Calculated properties

1. corundum (Al₂O₃), (0001) face, film 10.8 angstroms in thickness: DFT-PBEsol average distance from each atom to its closest neighbor 1.810 angstrom, slab thickness between the outermost nuclei 8.889 angstrom, shortest interatomic distance 1.700 angstrom
2. Ag₂CoSn(100) slab in P4/nmm, film 6.1 angstroms in thickness: optB88-vdW (remark: doubtful: it includes the strain energy of another functional's geometry) E_surf 1.17 J m-2
3. CuAu-ordered Ga2SbAs in P-4m2: DFT-r2SCAN V/N 25.7 Å³/atom
4. AgAl6 in R-3, (11-20) surface, 7.5 Å film: DFT (LDA) WF 4.31 eV
5. Au₂Ag(0001) slab in P3̄m1, film 14.1 angstroms in thickness: PBEsol+D3(BJ) E_surf 1.63 J m-2
6. HfTi₂N₃ in P3̄m1, neutral nitrogen vacancy (next to 6 Ti), relative to the pure elements, supercell of 24 atoms: DFT-PBEsol formation energy E_f 3.06 eV
7. GeSi₅C₆ in P3m1, substitutional boron on the carbon site (site 5 of 6), 1 out of 24: PET-OMat-S (machine-learned potential) ΔE_sub 1.90 eV
8. GaAlO₃ in R3, substitutional nitrogen on the oxygen site (site 2 of 2), 1 out of 24: DFT-PBE theoretical max. energy gap near E_F 2.459 eV, theoretical electronic gap between occupied and empty levels 1.108 eV; vs expt.: GaAlO3 (alloy, R-3c): band gap = 6.45 eV (film, XPS energy-loss onset)
9. Ca₃Ag₃PAs₂ in P3, neutral arsenic on the silver site, relative to the pure elements, supercell of 27 atoms: DFT-PBEsol formation energy E_f 1.47 eV
10. TaNb₂C₃ in R32: DFT (LDA) V/N 11.2 Å³/atom
11. GaAs(110) slab, film 4.1 angstroms in thickness: HSE06@PBE electron affinity (EA) 3.51 eV; vs expt.: electron affinity = 4.07 eV (single crystal, (110) face, photoelectric threshold minus gap)
12. Mo₂SeTe₃ in P3m1: rev-vdW-DF2 lattice parameter a 3.476 angstrom, unit cell dimension c 13.79 angstrom